BaCrSe3 (P21/c)
functional: r2SCAN+rVV10
density: 5.13 g/cm³
energy above competing phases: 42 meV/atom
cohesive energy: 4.17 eV/atom

RbNaSiF6 (F-43m)
functional: r2SCAN
density: 3.16 g/cm³
energy above competing phases: 30 meV/atom
cohesive energy: 4.66 eV/atom

tetragonal Mn2OSe (#115)
functional: r2SCAN
net moment: 0.00 μB per atom

monoclinic indium sesquiselenide (In2Se3) (#9)
functional: r2SCAN
volume: 30.1 Å³ per atom
lab value: In2Se3 (R-3m): volume 27.85 Å³/atom (diffraction)

TlSe-type In0.5Ga0.5Te
functional: r2SCAN+rVV10
density: 6.12 g/cm³
energy above competing phases: 79 meV/atom
cohesive energy: 3.02 eV/atom
states at Fermi level: 0.05 per eV per atom

monoclinic RbMnO2 (#11)
functional: r2SCAN+U+rVV10
largest atomic moment: 3.26 μB
magnetisation: 0.00 T
lead of parallel spins over the best other order: -52 meV per magnetic atom

Cr2Be3Si (Cmcm)
functional: r2SCAN
shear modulus: 162 GPa
Young's modulus: 337 GPa

trigonal Ir2Se2BrCl (#156)
functional: r2SCAN+rVV10
energy of formation: -0.43 eV per atom

hexagonal LuMn6Ge6 (#191)
functional: r2SCAN
net moment: 0.00 μB per atom

Be3P2 (I41/acd)
functional: HSEsol
computed band gap: 1.35 eV

tetragonal potassium hexachloroniobate(V) (KNbCl6) (#82)
functional: HSE06
computed band gap: 3.31 eV

CsCl-type RhIn
functional: the RPA on formation and cohesion (on PBEsol's orbitals)
remark: from fcc In
formation energy by the RPA: -0.50 eV per atom

tetragonal Sr2Sb3 (#139)
functional: r2SCAN
volume: 33.9 Å³ per atom

Li2MnBr4 (Cmmm)
functional: r2SCAN
density: 3.87 g/cm³
energy above competing phases: 2 meV/atom
cohesive energy: 3.20 eV/atom

UPt2 (I4/mmm)
functional: r2SCAN
largest atomic moment: 1.86 μB
magnetisation: 0.00 T
size of the spin polarisation at Fermi level: 0.0 %
lead of parallel spins over the best other order: -38.2 meV per magnetic atom

monoclinic K4MnO3I2 (#11)
functional: r2SCAN+rVV10
largest atomic moment: 2.40 μB
magnetisation: 0.00 T
lead of parallel spins over the best other order: -164 meV per magnetic atom